Calculated properties

Q: What does rVV10 give for C<sub>14</sub>H<sub>12</sub>O<sub>8</sub>S<sub>4</sub> (P-1) (+2% biaxial strain parallel to (001), zero out-of-plane strain)?
A: The theoretical band gap E<sub>g</sub> is 0.8 eV.

Task: estimate the HSE06 hybrid DFT result for Ag<sub>7</sub>Mg intermetallic (Fmmm).
Answer: theoretical band gap E<sub>g</sub> 0.0 eV

Task: estimate the GW (G0W0@PBE) result for hexagonal CrSi<sub>2</sub> (-1% uniaxial strain parallel to [0001]).
Answer: theoretical band gap E<sub>g</sub> 0.5 eV
When unstrained CrSi2 (C40, P6222) is measured, the band gap is 0.35 eV (thermal gap, resistivity and Hall effect).

Task: estimate the r²SCAN+rVV10 result for Ti<sub>3</sub>S<sub>2</sub>Te<sub>4</sub> (P3m1).
Answer: theoretical band gap E<sub>g</sub> 0.0 eV

Q: What does HSE06 hybrid DFT give for ordered In<sub>0.75</sub>Ga<sub>0.25</sub>As (Amm2) (+1.5% biaxial strain parallel to (001))?
A: The theoretical band gap E<sub>g</sub> is 0.4 eV.
As measured, unstrained In0.75Ga0.25As (alloy, F-43m) has a band gap of 0.57 eV (12 K, band-to-band photoluminescence peak).

Task: estimate the rVV10 result for HfTa3C2 (C2/m).
Answer: theoretical band gap E<sub>g</sub> 0.0 eV

Q: What does HSE06 hybrid DFT give for HfRh<sub>4</sub>Zn<sub>2</sub>Si (hafnium rhodium zinc silicide) (P4/mmm)?
A: The theoretical band gap E<sub>g</sub> is 0.0 eV.

Q: What does r2SCAN meta-GGA give for AgMnO2 (P-1)?
A: The theoretical band gap E<sub>g</sub> is 0.8 eV.
When AgMnO2 (C2/m) is measured, the band gap is 1.43 eV (powder, indirect optical transition).